Calculated properties

At the HSE06 level, N substituting for O in Nb6O (C2/m) (1 in 4) shows a substitution energy E_sub of 1.29 eV.
According to HSE06, Mg2ZnCdS4 (Cm) has a calculated bandgap of 3.30 eV.
According to PBEsol, the (110) surface of Ti2Pd2GaSb (I-42d) (4.3 Å film) has a surface energy γ of 1.65 J/m2.
At the PBEsol level, Va_Ga^0 (site 3 of 4) in Ga4AlSb5 (Cm) (30-atom cell) shows a total spin magnetic moment of the cell of 1 Bohr magnetons and a largest on-site spin moment of 0.096 Bohr magnetons.
According to rev-vdW-DF2, a neutral Se vacancy (site 2 of 3) in Sb4SSe3Te2 (Cm) (30-atom cell) has a calculated ε(lowest unoccupied) − ε(highest occupied) of 0.069 eV.
In experiments on GdPdCd (P-62m), the saturation moment per atom is 2.433 μB (4.2 K, magnetization at 5 T). According to HSE06, GdPdCd (P-62m) has a magnetic moment per atom of 2.54 μ_B/atom.
At the rVV10 level, a free-standing 2D crystal of ZrTeS4 (P2/m) (2 layers) (remark: doubtful) shows a hole eff. mass (directional harmonic avg.) of 0.189 m_0.
According to r2SCAN+rVV10, Te_As (next to 1 Al and 3 Ga) in Ga5Al3As8 (P-4m2) (1 in 32) (remark: doubtful: it includes the strain energy of another functional's geometry) has a substitution energy E_sub of 1.14 eV.
According to mBEEF, YSi3 (I4/mmm) has an average DOS within approximately ±0.4 eV of the Fermi level of 0.335 states/eV per atom.
According to r2SCAN+SOC, the (100) facet of ZrPd2Au (I4/mmm) (8.1 Å film) (remark: doubtful: it includes the strain energy of another functional's geometry) has a surface energy γ of 1.96 J/m2.
At the HSE06 level, W substituting for Nb in Hf3NbMo2N6 (R3) (1 in 4) shows an average DOS within approximately ±0.4 eV of the Fermi level of 0.182 states/eV per atom.
At the PBEsol level, Te substituting for Cl in a sheet of ScOCl (1 in 8) (remark: doubtful) shows a VBM depth below vacuum of 6.31 eV.
At the evGW0@r2SCAN level, In2GaAlO6 (R-3) shows a calculated bandgap of 3.94 eV.
According to LDA (VWN), Li2TeI6 (R-3) has a calculated minimum direct band gap of 2.080 eV.
According to PBEsol, Ti_Zr (site 2 of 2) in LaZr4Se8 (R-3m) (1 in 16) has a substitution energy E_sub of 0.74 eV.
According to r²SCAN, Br_I (site 2 of 2) in Na2GaI3 (Immm) (1 in 27) has a substitution energy E_sub of -0.44 eV.
At the AM05 level, Ti6Bi2P (P-62m) shows an average DOS within approximately ±0.2 eV of the Fermi level of 1.011 states/eV per atom.
According to HSE06+D3(BJ), Na_Ga (site 1 of 2) in 3R-gallium selenide (1 in 14) (remark: doubtful: it includes the strain energy of another functional's geometry) has a substitution energy E_sub of 0.43 eV.
According to GAM, the (100) facet of HfTiNiSi2 (I-4m2) (3.8 Å film) has a work function of 3.29 eV.
At the MS0 level, Bi substituting for Se (site 2 of 4) in a sheet of WMo2Se4Te2 (1 in 12) (remark: doubtful) shows a VBM depth below vacuum of 5.39 eV.
According to PBEsol, the (100) facet of AcZn2VN4 (I-42m) (5.3 Å film) has a VBM depth below vacuum of 4.83 eV.
At the BEEF-vdW level, the (001) facet of MgSc3In (Cmcm) (9.3 Å film) (remark: doubtful: it includes the strain energy of another functional's geometry) shows a surface energy γ of 1.15 J/m2.
According to r²SCAN, the (100) facet of Zr2Ti2BiSb (I4mm) (6.0 Å film) has a work function of 3.73 eV.
At the r²SCAN level, Li_i^0 in lutetium fluoride (LuF3) (Pm-3m) (32-atom cell) shows a total spin magnetic moment of the cell of 1 Bohr magnetons and a largest on-site spin moment of 0.021 Bohr magnetons.